Calculated properties

According to r2SCAN0, MgZn3O4 (P-4m2) (on the lattice of CdZn3O4) has a calculated band gap of 3.7 eV. Measurements on Mg0.25Zn0.75O (alloy, wurtzite, P63mc) find a band gap of 3.8 eV (film, 300 K, optical absorption).
According to N12, orthorhombic ordered Ta₀.₅Nb₀.₅BiO₅ (No. 38) (remark: doubtful: it includes the strain energy of another functional's geometry) has a formation energy of -1.6 eV per atom.
At the optB88-vdW level, MgTi2Cr (P4/mmm) shows a density of states within about 0.2 eV of the Fermi level of 1.065 states/eV per atom and a mean Fermi velocity of 1.938 10⁵ m/s.
At the r2SCAN+D3(BJ) level, 2H-TaSe2 (P63/mmc) (+3.38% shear strain between [1-100] and [0001]) shows a density of states within about 0.2 eV of the Fermi level of 0.781 states/eV per atom, an energy relative to the unstrained cell of 0.692 meV/atom and a shear stress of 0.282 GPa.
According to GGA-PBEsol, Li2AgAs (P63/mmc) has a volume of 17 Å³ per atom.
According to MACE-MPA-0 (machine-learned potential), trigonal intermetallic BaMgAu₂Zn₂ (No. 164) (remark: without LO-TO splitting) has a highest zone-center phonon of 190 cm⁻¹.
According to DFT-LDA, tetragonal intermetallic HfZr₂Zn₃ (No. 123) has a density of states within about 0.2 eV of the Fermi level of 0.240 states/eV per atom.
At the RS-DDH+SOC level, orthorhombic lanthanum bismuth aluminum oxide (LaBiAl₂O₆) (No. 44) (uniaxial strain ∥ [100]: +3%) shows a calculated band gap of 4.7 eV.
At the r²SCAN level, rhombohedral calcium mercury oxide (CaHgO₂) (No. 166) (uniaxial strain ∥ [112̄0]: +4.5%) shows a volume of 18 Å³ per atom.
According to GGA-PBEsol, tetragonal intermetallic TiPtAl₂ (No. 123) (remark: without LO-TO splitting) has a highest zone-center phonon of 386 cm⁻¹.
At the r²SCAN level, orthorhombic B₃P₂Sb (No. 44) shows a highest zone-centre vibration of the computed cell of 787.0 cm⁻¹.
At the r²SCAN level, monoclinic SnHgCu₂STe₃ (No. 8) (pressure: 1.5 GPa) shows a lattice constant a of 8.522 Å, a lattice constant b of 8.550 Å, a lattice constant c of 7.286 Å, a density of 6.594 g/cm³, a mean distance to the nearest neighbour of 2.452 Å and a shortest distance from Te to its first shell of neighbours of 2.556 Å.
At the r²SCAN level, monoclinic TiTaGe₂Si₂ (No. 5) (constrained to the ZrTiGe₂Si₂ lattice) shows a calculated band gap of 0.0 eV.
At the r²SCAN level, orthorhombic Nb₃HfCN₂ (No. 44) shows a formation energy of -1.1 eV per atom.
According to MS0, Sr2La2O2Te3 (C2/m) has an electron effective mass of 0.53 electron masses.
According to PET-OMat-S (machine-learned potential), orthorhombic yttrium aluminum nitride (Y₅AlN₆) (No. 65) (remark: without LO-TO splitting) has a highest zone-center phonon of 578 cm⁻¹.
According to PET-OMat-S (machine-learned potential), tetragonal intermetallic SrTi₂Pt₂ (No. 139) has a bulk modulus of 97 GPa.
At the WC level, rhombohedral ordered HfGa₀.₅Al₁.₅ (No. 166) shows a volume of 17 Å³ per atom.
At the GGA-PBEsol level, cubic nickel antimonide (Ni₃Sb) (No. 221) shows a lowest optical phonon at the zone centre (negative if imaginary) of 149.8 cm⁻¹.
According to HSE, trigonal NiPTe (No. 156) has a density of states within about 0.2 eV of the Fermi level of 0.325 states/eV per atom and a mean Fermi velocity of 8.510 10⁵ m/s.
At the rSCAN level, cubic lanthanum palladium phosphide (LaPdP) (No. 216) shows a formation energy of -1.1 eV per atom.
According to GGA-PBEsol, tetragonal indium phosphide (InP) (No. 87) has a volume of 21 Å³ per atom. As measured, InP (F-43m) has a volume of 25.41 Å³/atom (diffraction).
According to MS1, SnGe3Se3Te (Pm) has a calculated smallest direct gap of 0.742 eV.
According to HSE, monoclinic sodium lithium cadmium oxide (NaLiCdO₂) (No. 12) has a calculated band gap of 2.4 eV.